Calculated properties

* ScCoBN [P4/nmm, No. 129], (100) facet, 4.9 Å film: PBEsol+DMFT computed VBM–CBM gap 0.00 eV
* Cd2HgSSe2 [I-4m2, No. 119], (100) facet, 6.4 Å film: HSE computed VBM–CBM gap 1.97 eV
* Ti2Ru4PtAl3 [R3m, No. 160], (11-20) facet, 4.3 Å film: vdW-DF2 computed VBM–CBM gap 0.00 eV
* SnMoS3Se [C2/m, No. 12], sheet, 1 layer: HISS (remark: doubtful) computed VBM–CBM gap 0.30 eV
* Mg4IrPtSi2 [P-6m2, No. 187]: DFT-LDA computed VBM–CBM gap 0.00 eV
* ordered Ba0.5Sr0.5S6 [C2, No. 5]: GGA-PBEsol computed VBM–CBM gap 1.28 eV
* ordered Sr0.5Ca0.5O3 [C2, No. 5]: HSE computed VBM–CBM gap 4.74 eV
* NaLiTe [Pnma, No. 62], (010) facet, 6.8 Å film: GW (G₀W₀@PBEsol) computed VBM–CBM gap 3.77 eV
* SiBiTe3 [R-3, No. 148], sheet, 2 layers: r²SCAN computed VBM–CBM gap 1.42 eV [measured: bulk SiBiTe3 (R-3): band gap = 0.25 eV (infrared absorption edge)]
* Ta5Rh4Pt [P4/mmm, No. 123], (101) facet, 8.4 Å film: HSE computed VBM–CBM gap 0.00 eV
* Rb2NaLiCu2As2 [Pm]: TASK computed VBM–CBM gap 1.25 eV
* La2Au4Ag3 [Fmmm, No. 69], (001) facet, 21.7 Å film: HSE computed VBM–CBM gap 0.00 eV
* Pb4SnSe3Te2 [Cm, No. 8]: GGA-PBEsol computed VBM–CBM gap 0.16 eV
* ordered ScHf1.5Zr0.5Zn3 [I4mm, No. 107]: HSE12s computed VBM–CBM gap 0.00 eV
* CdHgZnSe3 [Cm, No. 8], (010) facet, 6.3 Å film: HSE computed VBM–CBM gap 2.11 eV
* KNaZnSe2, (001) film, about 8 Å thick (on the ordered crystal's own axes), with Te for the outermost Se: HSE computed VBM–CBM gap 2.78 eV
* CoGa2Al6 [Immm], (001) surface, 6.2 Å film: HSE computed VBM–CBM gap 0.00 eV
* V4Rh4Co [I4/mmm, No. 139], (001) facet, 7.3 Å film: optB88-vdW computed VBM–CBM gap 0.00 eV
* Ca5Zn4Ge [P4/mmm, No. 123], (110) facet, 7.6 Å film: HSE computed VBM–CBM gap 0.00 eV
* Ta4AlGe [I422, No. 97]: rev-vdW-DF2 computed VBM–CBM gap 0.00 eV
* BaSrPdGa [R3m, No. 160]: GGA-PBEsol computed VBM–CBM gap 0.00 eV
* arsenic triselenide [P-3m1, No. 164]: LDA (VWN) computed VBM–CBM gap 0.38 eV [measured: As2Se3 (amorphous): optical gap = 1.76 eV (298 K, Tauc gap)]
* PtAu2 [P-3m1, No. 164], (10-10) facet, 12.2 Å film: r²SCAN computed VBM–CBM gap 0.00 eV
* PuBr3-type neodymium bromide: mTASK computed VBM–CBM gap 0.82 eV
* Ca2Cu4SiGe [P-3m1], (10-10) surface, 7.1 Å film: GGA-PBEsol computed VBM–CBM gap 0.00 eV
* HfO2 [C2/m], (100) surface, 7.7 Å film: OFR2 computed VBM–CBM gap 4.09 eV [measured: bulk HfO2 (phase not stated): band gap = 5.55 eV]
* Ni6SnTeSe [I4mm, No. 107], (100) facet, 7.4 Å film: GGA-PBEsol computed VBM–CBM gap 0.00 eV
* TiRh4In2Ga [P4/mmm, No. 123]: r²SCAN computed VBM–CBM gap 0.00 eV
* ordered Sn0.125Si0.375Ge0.5C [Fmm2, No. 42]: DFT-LDA computed VBM–CBM gap 1.55 eV
* TiCu2Ag6 [Immm, No. 71]: GGA-PBEsol computed VBM–CBM gap 0.00 eV
* Mo2VSe6 [Cm]: HSE (remark: doubtful) computed VBM–CBM gap 0.47 eV
* Nb2Cu [I4/mcm, No. 140]: HSE computed VBM–CBM gap 0.00 eV